Calculated properties

rVV10 predicts that BeMn2O8 (beryllium manganese oxide) (P-3m1, #164) has a volume of 12.6 Å³ per atom.
HSE06 predicts that ScLa2Y (I-4m2) has a volume of 33.8 Å³ per atom.
optB88-vdW predicts that the Hf-Ti-Zn compound HfTiZn (P4/nmm, #129) has a volume of 18.0 Å³ per atom.
r²SCAN predicts that Hg2Zn3SeTe4 (R3m) has a volume of 30.1 Å³ per atom.
r²SCAN gives Ir4NiSi2 (R-3m) a volume of 13.5 Å³ per atom.
PBEsol gives Zr4N3 (I4/mmm) a volume of 13.5 Å³ per atom.
PBEsol gives ordered HfSn0.5Ge0.5O4 (I-4m2, #119) a volume of 12.3 Å³ per atom.
In the lab, ZnSe (F-43m) shows a volume of 22.55 Å³/atom (diffraction). HSE06 gives ZnSe (zinc selenide) (Cm, #8) a volume of 23.2 Å³ per atom.
Measurements on unstrained PbO2 (P42/mnm) find a volume of 13.88 Å³/atom (diffraction). LDA gives beta-PbO2 (P42/mnm, #136) (-1.5% uniaxial strain along [100]) (remark: doubtful: the cells may differ in a second way, such as a distortion that only some of them made, so their differences needn't come from the stated change) a volume of 14.0 Å³ per atom.
r2SCAN+SOC gives the Sc-Pd-Ni compound Sc3Pd2Ni (P4/mmm, #123) (-2% uniaxial strain along [110]) a volume of 17.0 Å³ per atom.
HSE06 predicts that the Ir-Ga compound Ir2Ga3 (P-3m1, #164) has a volume of 15.7 Å³ per atom.
HSE06+D3(BJ) gives SnSTe (P63mc, #186) (+2% uniaxial strain along [1-100]) a volume of 25.4 Å³ per atom.